Crystal  Symmetry  System  Theory  Remark  Result  lab value
geikielite (magnesium titanate)  R-3  -  GW (G₀W₀@PBEsol)  -  theoretical bandgap 5.6 eV  band gap = 3.7 eV (298 K)
Mo2NbCN2  Pm  with the lattice vectors of Ta2NbCN2  PBEsol  -  mean nearest-neighbor separation 2.054 Å; mean first-shell distance ⟨R⟩ for the Mo site 2.111 Å  -
Hg2SSe  P3m1  -  PET-OMat-S (machine-learned potential)  -  lowest zone-center optical phonon frequency (negative if imaginary) 16.81 cm-1  -
HfTiO2S2  Cmmm  at 8 GPa  PBEsol  -  cell length a 6.574 Å; b lattice parameter 8.519 Å; lattice constant c 3.096 Å; density 6.176 g/cm^3; mean nearest-neighbor separation 2.119 Å; shortest O nearest-neighbour distance 1.966 Å  -
ScIn2GaN4  Cmmm  (001) plane strained biaxially by +2.4%  PBE  -  strain energy 10.03 meV atom⁻¹; ⟨σ_∥⟩ (tension positive) 5.291 GPa  -
ordered CdSe0.5Te0.5  P-4m2  -  PBEsol  -  mean atomic volume 31 Å³ per atom  -
BaSrHfTiO6  Pmmm  +1.5% axial strain along [001] at fixed cross-section  MACE-MPA-0 (machine-learned potential)  -  strain energy 2.799 meV atom⁻¹; σ_uniaxial (tensile > 0) 4.332 GPa  -
YAl3N4  P3m1  with the lattice vectors of ScAl3N4  PBEsol  -  mean nearest-neighbor separation 1.891 Å; average Y-site bond length (4 nearest neighbors) 2.125 Å  -
Zn3Bi2S2Cl8  C2/m  (001) plane strained biaxially by -0.5%  PBE+D3(BJ)  -  cell length a 12.33 Å; b lattice parameter 7.178 Å; lattice constant c 8.995 Å; density 4.527 g/cm^3; mean nearest-neighbor separation 2.548 Å; shortest Bi nearest-neighbour distance 2.664 Å  -
Co3PtSi4  R3  -  PET-OMat-S (machine-learned potential)  -  enthalpy of formation -0.5 eV atom⁻¹  -
GeSi2C2Sn  P3m1  (0001) plane strained biaxially by +2.25%  PET-OMat-S (machine-learned potential)  -  mean atomic volume 16 Å³ per atom  -
B2PSb  R3m  -  r2SCAN  -  mean atomic volume 15 Å³ per atom  -
WVO4  Cmmm  -  PBE  -  enthalpy of formation -2.2 eV atom⁻¹  -
ordered ZrS1.5Se0.5  P-3m1  -  PBE+D3(BJ)  doubtful  DOS near E_F (about ±0.4 eV) 0.245 states/eV per atom  -
hexagonal niobium diboride  -  uniaxial strain ∥ [1-100]: +1%  PBE  -  theoretical bandgap 0.0 eV  unstrained NbB2 (P6/mmm): band gap = 0 eV (a metal, no gap)
K2MgSnO4  F-43m  -  PBE  -  electron band mass 0.40 m_e  -
manganese selenide  Pmc2_1  uniaxial strain ∥ [100]: -3%  PET-OMat-S+D3(BJ) (machine-learned potential)  doubtful  strain energy 2.690 meV atom⁻¹; σ_uniaxial (tensile > 0) -1.070 GPa  -
mercurous fluoride  P6_3mc  -  PBEsol+D3(BJ)  -  DOS near E_F (about ±0.2 eV) 0.296 states/eV per atom; average Fermi velocity 6.845 10⁵ m/s  -
ordered Sn0.25Ge0.75  P-4m2  +2% axial strain along [110] at fixed cross-section  LDA  -  DOS near E_F (about ±0.2 eV) 0.060 states/eV per atom; strain energy 3.004 meV atom⁻¹; σ_uniaxial (tensile > 0) 1.937 GPa  -
TiSeTe  -  two-dimensional (2D) nanosheet, with the lattice vectors of MoSeTe  PBE  -  mean nearest-neighbor separation 2.614 Å; height difference Δz between the highest and lowest atoms 3.535 Å; average Ti-site bond length (6 nearest neighbors) 2.662 Å  -
MgZn2SSe2  P3m1  -  PET-OMat-S (machine-learned potential)  -  mean atomic volume 23 Å³ per atom  -
SnCdSeTe  R3m  -  rVV10  without LO-TO splitting  highest-frequency Γ mode without LO–TO splitting 124 cm-1  -
HfZr2SnO8  Pmm2  -  PBEsol  -  enthalpy of formation -3.1 eV atom⁻¹  -
Hf2TaS3Te3  Cm  -  rev-vdW-DF2  -  mean atomic volume 25 Å³ per atom  -